compound	space group	system	functional	cell volume per atom [Å³ per atom]	measured
tantalum mononitride (TaN)	Pm3̄m	-	MACE-MPA-0 (machine-learned potential)	12.7	TaN (P6/mmm): volume 11.31 Å³/atom (diffraction)
barium monoaluminate (BaAl₂O₄)	C2	-2.4% uniaxial strain parallel to [001]	r²SCAN	14.8	unstrained BaAl2O4 (P6322): volume 14.88 Å³/atom (diffraction)
TaPt2	Cmcm	-	r2SCAN+SOC	16.1	volume 15.90 Å³/atom (diffraction)
Ti2NbMoN2	Imm2	-	HSE06	12.4	-
BaMgAg₂Te₂F₂	P4mm	-	PBEsol	21.2	-
K₅H₃F₂	C2/m	-	rev-vdW-DF2	20.2	-
Cu2B2SSe3	C2	-	LDA	15.6	-
δ′-niobium mononitride	P6₃/mmc	-	r2SCAN-L	10.7	volume 10.55 Å³/atom (diffraction)
Pb₄Se₂STe	Cmmm	-	PBEsol	28.9	-
PbGe₈Si₃	P3m1	-	r²SCAN	23.4	-
Zr₆NiGa₂	P6̄2m	-	r²SCAN	19.9	-
GaAl₂BN₄	I4̄2m	pressure: 3 GPa	rMS-RPBEl	9.4	-